TaNbP2 (Imm2) by DFT (PBE) → volume 15.9 Å³ per atom
AlBN₂ (R3m), P = 5 GPa by DFT (PBEsol) (remark: without LO-TO splitting) → highest zone-center phonon 1039 cm⁻¹
o-hafnium(IV) oxide (Pca2₁), [010] axis strained uniaxially by -1.6% by revTPSS → computed band gap 4.51 eV; vs experiment: HfO2 (phase not stated): band gap = 6.0 eV (gate dielectric)
zinc-blende tin monocarbide (F4̄3m) by DFT (PBEsol) → lattice constant a 5.033 Å, density 6.811 g/cm³, mean distance to the nearest neighbour 2.179 Å
tetragonal strontium tin oxide by RPBE → volume 14.4 Å³ per atom; vs experiment: SrSnO3 (Pnma): volume = 13.07 Å³/atom (diffraction)
NbW (Pm3̄m) by PET-OMat-S (machine-learned potential) (remark: without LO-TO splitting) → highest zone-center phonon 229 cm⁻¹
In₄BrClI₂ (Cm) by PET-OMat-S (machine-learned potential) → volume 36.3 Å³ per atom
LaPb₂TaO₆ (R3), R3 chemical order, 64% hetero-pairs by DFT (PBE) → volume 16.2 Å³ per atom
ScNbO4 (P-4m2), at 4 GPa by SevenNet-0 (machine-learned potential) → volume 10.5 Å³ per atom
CsKFe₄As₄ (Cmmm), [100] axis strained uniaxially by -2.25% by rSCAN → magnetic moment 0.57 μB per atom
HfPtS₂Te₂, sheet, uniaxially strained in-plane by +2%, normal to a shortest lattice vector by DFT (PBE) → computed band gap 0.00 eV
ZrTiTa₂Ir₄Si₄ (Pm), biaxial ε∥ = -3%, (001) plane by WC → density of states within about 0.4 eV of the Fermi level 0.506 states/eV per atom
FePb₂TaO₆ (Fm3̄m) by DFT (PBE) → magnetic moment 0.50 μB per atom
zinc germanium dinitride (R3m), [0001] axis strained uniaxially by +1% by DFT (PBEsol) → volume 11.6 Å³ per atom; vs experiment: unstrained ZnGeN2 (Pna21): volume = 11.40 Å³/atom (diffraction)
CuAl₃ (P4/mmm) by DFT (PBEsol) → longitudinal speed of sound in a polycrystal 6.399 km/s, transverse speed of sound in a polycrystal 3.537 km/s, elastic Debye temperature 479.1 K
alpha-titanium (P6₃/mmc), biaxial ε∥ = +2.4%, (0001) plane by PW91 → volume 17.7 Å³ per atom; vs experiment: unstrained Ti (P63/mmc): volume = 17.64 Å³/atom (diffraction)
Li₂AsCl (P6̄m2) by DFT (PBEsol) → volume 18.2 Å³ per atom
KLaRu₂O₆ (P4/mmm) by MACE-MPA-0 (machine-learned potential) → bulk modulus 173 GPa
lanthanum scandium oxide (P3m1), P = 2 GPa by rSCAN → electron effective mass 0.99 electron masses
wurtzite indium mononitride (P6₃mc), +3.6% shear, axes [0001] and [11̄00] by PET-OMat-S+D3(BJ) (machine-learned potential) (remark: without LO-TO splitting) → highest zone-center phonon 553 cm⁻¹; vs experiment: InN (F-43m): highest zone-centre phonon = 457 cm⁻¹ (film, Raman scattering)
Co9S8 (Fm-3m) by WC → density of states within about 0.4 eV of the Fermi level 0.417 states/eV per atom
strontium hafnium oxide (P4/mbm) by DFT (PBE) → energy relative to the I4/mcm structure 6.13 meV/atom
SnPtSe4, sheet by PET-OMAD-S+D3(BJ) (machine-learned potential) (remark: without LO-TO splitting) → highest zone-center phonon 236 cm⁻¹
ScNbH₂ (Pmmm), [100] axis strained uniaxially by +2.4% by MACE-MPA-0 (machine-learned potential) → lowest optical phonon at the zone centre (negative if imaginary) 114.3 cm⁻¹
cubic potassium metatantalate, biaxial ε∥ = -3%, (001) plane by GW (G0W0@PBE) → computed smallest direct gap 4.195 eV; vs experiment: unstrained KTaO3 (Pm-3m): smallest direct gap = 4.35 eV (single crystal, spectroscopic ellipsometry)
TaNbCN (R3m), (0001) in-plane biaxial strain of +2%, no out-of-plane cell relaxation by MACE-MPA-0 (machine-learned potential) → energy relative to the unstrained cell 17.20 meV/atom, mean in-plane stress, positive in tension 11.58 GPa
TiTaRuCo (Pmmm), lattice fixed to that of TiTaRuAl by r2SCAN meta-GGA → density of states within about 0.2 eV of the Fermi level 0.767 states/eV per atom, mean Fermi velocity 3.882 10⁵ m/s, spin polarisation near the Fermi level 4.33 %, largest spin moment on one atom 1.834 μB
ScPb₂NbO₆ (Pmm2) by DFT (PBEsol) (remark: doubtful) → hole mass (harmonic mean over directions) 0.547 m_e
Cd₂PCl (P3m1) by DFT-LDA → volume 25.8 Å³ per atom
calcium difluoride (Fm3̄m), biaxial ε∥ = -1%, (001) plane by DFT (PBEsol) (remark: without LO-TO splitting) → highest zone-center phonon 332 cm⁻¹; vs experiment: unstrained CaF2 (fluorite, Fm-3m): highest zone-centre phonon = 323 cm⁻¹ (single crystal, 300 K, Raman spectroscopy)
LiCaGa (P-6m2) by r2SCAN meta-GGA → formation energy -0.29 eV per atom
antifluorite sodium monoxide, (110) in-plane biaxial strain of +2.4%, no out-of-plane cell relaxation by HSE06@PBE → computed smallest direct gap 3.282 eV